With r2SCAN, we obtain for the platinum silicide Pt3Si4 [C2/m] a volume per atom of 16.0 A^3/atom.
With r2SCAN, we obtain for the Ta-Nb-Co-Ag compound TaNbCo2Ag4 [P-4m2] a volume per atom of 15.2 A^3/atom.
With PBEsol, we obtain for the Co-Ag-Cu compound CoAgCu3 [R3m] (-2% isotropic strain within the (0001) plane) a volume per atom of 12.0 A^3/atom.
Calculations on the Mg-Ti-Fe compound MgTiFe4 [F-43m] with EAM (force field) yield a volume per atom of 14.1 A^3/atom.
Calculations on LuVPO [Pmma] with MACE-MPA-0+D3(BJ) (machine-learned potential) yield a volume per atom of 16.6 A^3/atom.
Calculations on CrPt7 [I4/mmm] (-3% uniaxial strain along [001]) with PBEsol yield a volume per atom of 14.6 A^3/atom.
With PBEsol, we obtain for YSc3Sb3Te [Immm] (Immm order with 50% unlike pairs) a volume per atom of 25.6 A^3/atom.
Calculations on the zirconium sulfide Zr2S [P63/mmc] (pressurized to 2.5 GPa) with r2SCAN yield a volume per atom of 20.0 A^3/atom.
Calculations on the magnesium copper fluoride MgCu2F8 [I422] with PET-MAD-S 1.6 (machine-learned potential) yield a volume per atom of 11.4 A^3/atom.
Calculations on CuAg7 [Fm-3m] with r2SCAN yield a volume per atom of 16.6 A^3/atom.
With LDA, we obtain for α-NiS a volume per atom of 12.3 A^3/atom. Experimentally, NiS (P63/mmc) has a volume of 13.71 Å³/atom (300 K, diffraction).
With r2SCAN+rVV10, we obtain for W2MoVTe8 [P3m1] (+1.5% biaxial strain in the (0001) plane) a volume per atom of 26.5 A^3/atom.
With optB88-vdW, we obtain for Pb4Sn2Se5Te [P3m1] (pressurized to 6 GPa) a volume per atom of 27.8 A^3/atom.
With r2SCAN, we obtain for B20 CoGe [P213] (+1.5% biaxial strain in the (111) plane) a volume per atom of 12.2 A^3/atom.
Calculations on Cr3Te2Se2 [C2/m] (no spin) with PBEsol yield a volume per atom of 17.6 A^3/atom.
Calculations on the Ca-Y-Ag-Ga compound CaYAg2Ga4 [Amm2] with PBEsol yield a volume per atom of 19.0 A^3/atom.
Calculations on Sc2O3 [C2/m] with PBEsol yield a volume per atom of 11.9 A^3/atom. In experiments on Sc2O3 (Ia-3), the volume is 11.89 Å³/atom (296 K, diffraction).
Calculations on the copper indium selenide CuInSe2 [R-3m] with mBEEF yield a volume per atom of 20.3 A^3/atom. Experiment gives CuInSe2 (I-42d) a volume of 24.29 Å³/atom (diffraction).
With HSE06, we obtain for the Y-Ir-Ni compound Y2IrNi3 [R-3m] a volume per atom of 15.8 A^3/atom.
With MACE-MPA-0 (machine-learned potential), we obtain for the magnesium tin chloride MgSnCl6 [P312] a volume per atom of 24.3 A^3/atom.
With rVV10, we obtain for C2H5SbO2 [P1] (pressurized to 4 GPa) a volume per atom of 10.0 A^3/atom.
Calculations on Nb4Rh4As3P [Pm] with PET-OMat-S (machine-learned potential) yield a volume per atom of 15.4 A^3/atom.
With MACE-MPA-0 (machine-learned potential), we obtain for Al2GaP2As [I4mm] a volume per atom of 17.1 A^3/atom.
Calculations on K2In2S3Te [C2] with PET-OMat-S (machine-learned potential) yield a volume per atom of 33.4 A^3/atom.
With r2SCAN, we obtain for the sodium aluminum gallium telluride Na2AlGaTe4 [Pc] a volume per atom of 33.8 A^3/atom.
Calculations on the platinum nickel silicide Pt2NiSi3 [R3m] (-1% isotropic strain within the (11-20) plane) with r2SCAN yield a volume per atom of 15.3 A^3/atom.
Calculations on the Ta-Nb compound Ta2Nb7 [C2/m] (pressurized to 6 GPa) with HSE06 yield a volume per atom of 17.4 A^3/atom.
Calculations on Sn3Ti3C4Ge2 [P3m1] (pressurized to 1 GPa) with PBEsol yield a volume per atom of 16.9 A^3/atom.
Calculations on the Zr-Ti-Cd-Ag compound Zr4Ti4CdAg3 [I4mm] with SOGGA yield a volume per atom of 18.6 A^3/atom.
With PBEsol, we obtain for the Gd-Ni-Zn compound Gd2NiZn3 [Pmm2] (+1.5% [010] uniaxial strain) a volume per atom of 18.9 A^3/atom.
Calculations on the hafnium titanium germanide HfTiGe [P4/nmm] (+3% isotropic strain within the (110) plane) with LAK yield a volume per atom of 19.0 A^3/atom.
With rVV10, we obtain for Ti3VS6Se2 [P3m1] a volume per atom of 20.0 A^3/atom.